DFT results

Compound & Space group & Theory & Volume [Å³ per atom] & lab value \\
\hline
Cs3RbWSeO6 & P3 & PET-OMat-S+D3(BJ) (machine-learned potential) & 26 & - \\
zirconium platinum germanide (ZrPtGe) & F-43m & DFT-PBEsol & 19 & ZrPtGe (Pnma): volume 16.91 Å³/atom (295 K, diffraction) \\
magnesium iridium cobalt boride (Mg2Ir5CoB2) & P4/mbm & PET-OMat-S (machine-learned potential) & 13 & - \\
ordered Sn0.5Si0.5O2 & C2221 & MACE-MPA-0 (machine-learned potential) & 18 & - \\
Ru2CoCuAl8 & P4/mmm & DFT-PBE & 16 & - \\
2H-ZnSe & - & DFT (LDA) & 22 & volume 22.39 Å³/atom (diffraction) \\
cubic InN & - & DFT-PBE & 16 & InN (P63mc): volume 15.39 Å³/atom (diffraction) \\
ordered Sb2Se0.5Te2.5 & C2/m & DFT (LDA) & 30 & - \\
defect stannite ZnGa2S4 & - & DFT-PBEsol & 20 & - \\
silver indium bismuth oxide (Ag3InBi2O6) & C2/m & DFT-PBE & 18 & - \\
intermetallic NiFe & R-3m & DFT-PBEsol & 11 & NiFe (P4/mmm): volume 11.49 Å³/atom (diffraction) \\
Ga2Al2SiO8 & C2/m & DFT-PBEsol & 10 & - \\
portlandite CaH2O2 & - & PET-OMat-S+D3(BJ) (machine-learned potential) & 11 & volume 11.04 Å³/atom (diffraction) \\
nickel phosphide (NiP) & Pbca & PET-OMat-S (machine-learned potential) & 13 & volume 12.72 Å³/atom (diffraction) \\
ordered Cd0.5Zn0.5S0.5Se0.5 & P3m1 & Stillinger-Weber (force field) & 24 & - \\
TlAlPSb & P3m1 & DFT-r2SCAN & 28 & - \\